Computed values

At the r2SCAN+rVV10 level, C18H18N6O12 (space group P-1) shows a volume of 9.7 A^3/atom. At the DFT (r2SCAN) level, AlFe2Zn (space group P4/mmm) shows a volume of 12.7 A^3/atom. At the DFT (r2SCAN) level, Ag4PdPt2 (space group R-3m) shows a volume of 16.6 A^3/atom. According to DFT (r2SCAN), Al2FeGaHf3Rh2 (space group Imm2) has a volume of 16.4 A^3/atom. According to r2SCAN+rVV10, Ca2Cs3PaTe6 (space group C2/m) has a volume of 40.0 A^3/atom. According to DFT (r2SCAN), Ga2O10Rb2Si3 (space group C2) has a volume of 15.4 A^3/atom. According to DFT (r2SCAN), CoNi (space group P4/nmm) has a volume of 10.6 A^3/atom. According to DFT (r2SCAN), La2Ni2Ge2C (space group C2/m) has a volume of 18.7 A^3/atom. According to DFT (r2SCAN), SnSrZn (space group P6_3/mmc) has a volume of 28.2 A^3/atom. At the r2SCAN+U level, CoMn2V3(PO4)6 (space group P1) shows a volume of 12.1 A^3/atom. At the r2SCAN+U level, SrCaCuO2Cl2 (space group I4mm) shows a volume of 17.0 A^3/atom. At the DFT (r2SCAN) level, P4V (space group C2/c) shows a volume of 16.6 A^3/atom. At the DFT (r2SCAN) level, Al6AuBa2Pd (space group R-3m) shows a volume of 23.2 A^3/atom. According to DFT (r2SCAN), Cr2K2S6V (space group C2/m) has a volume of 21.6 A^3/atom. According to DFT (r2SCAN), FeNaSe3V (space group P2_1/m) has a volume of 20.9 A^3/atom. According to r2SCAN+rVV10, C6H16I2N2Pd (space group C2/c) has a volume of 10.7 A^3/atom. When it is measured, the volume is 10.84 Å³/atom (100 K, diffraction). At the r2SCAN+U+rVV10 level, CrH18I7N6 (space group C2/m) shows a volume of 15.5 A^3/atom. At the DFT (r2SCAN) level, CoLiS2 (space group P-3m1) shows a volume of 14.2 A^3/atom. At the DFT (r2SCAN) level, CrS2Tl (space group P2_1/m) shows a volume of 21.5 A^3/atom. In experiments on CrS2Tl (R3m), the volume is 19.80 Å³/atom (diffraction). At the DFT (r2SCAN) level, CoCrMgS4 (space group Imma) shows a volume of 17.7 A^3/atom. According to DFT (r2SCAN), AlCu2Pt5 (space group Pbam) has a volume of 14.1 A^3/atom. According to DFT (r2SCAN), Al3Ir2Mg (space group Cmmm) has a volume of 17.6 A^3/atom. At the r2SCAN+U level, Na3NiO3 (space group P-1) shows a volume of 13.5 A^3/atom. At the r2SCAN+rVV10 level, arsenolite (As4O6) (space group Fd-3m) shows a volume of 16.3 A^3/atom. As measured, As4O6 (Fd-3m) has a volume of 16.97 Å³/atom (295 K, diffraction). According to DFT (r2SCAN), Al2Fe2IrMn2Ni (space group P-4m2) has a volume of 12.5 A^3/atom. At the DFT (r2SCAN) level, Ag2F7Zn2 (space group P-1) shows a volume of 14.2 A^3/atom. At the DFT (r2SCAN) level, Ba4Ca5 (space group I4/mmm) shows a volume of 53.7 A^3/atom. At the DFT (r2SCAN) level, Mo3RbS3 (space group P6_3/m) shows a volume of 22.6 A^3/atom. At the DFT (r2SCAN) level, Cd2O6TeTl2 (space group C2/m) shows a volume of 16.6 A^3/atom. According to r2SCAN+rVV10, C17H17BrO3 (space group P-1) has a volume of 9.2 A^3/atom. At the DFT (r2SCAN) level, Ca2YTaO6 (space group Pc) shows a volume of 13.0 A^3/atom. According to DFT (r2SCAN), Al10Co2Sc (space group Cmcm) has a volume of 14.8 A^3/atom.